{"formula": "W2IrAg", "sg": "Pmm2", "xc": "r2SCAN", "V/N [A^3/atom]": 15.4}
{"formula": "tetragonal InSc2N3", "sg": "I4/mmm, #139", "case": "+2.4% uniaxial deformation along [001]", "xc": "PBEsol", "V/N [A^3/atom]": 11.8}
{"formula": "alpha-Sn", "sg": "Fd-3m", "case": "at 2 GPa", "xc": "PBE", "V/N [A^3/atom]": 34.8, "experiment": "Sn (Fd-3m) at ambient pressure: volume = 34.19 Å³/atom (diffraction)"}
{"formula": "L12 Cu3Pd", "xc": "EAM (force field)", "V/N [A^3/atom]": 12.7, "experiment": "volume = 12.56 Å³/atom (diffraction)"}
{"formula": "tetragonal ZnCdS2", "sg": "P-4m2, #115", "xc": "PBEsol", "V/N [A^3/atom]": 21.9}
{"formula": "cubic WRb3", "sg": "Fm-3m, #225", "xc": "PET-OMAD-S (machine-learned potential)", "V/N [A^3/atom]": 39.7}
{"formula": "trigonal GaYScN3", "sg": "P3m1, #156", "xc": "PET-OMAD-S (machine-learned potential)", "V/N [A^3/atom]": 11.6}
{"formula": "orthorhombic PtMo", "sg": "Pmma, #51", "case": "+0.75% biaxial strain parallel to (010)", "xc": "LDA", "V/N [A^3/atom]": 14.7}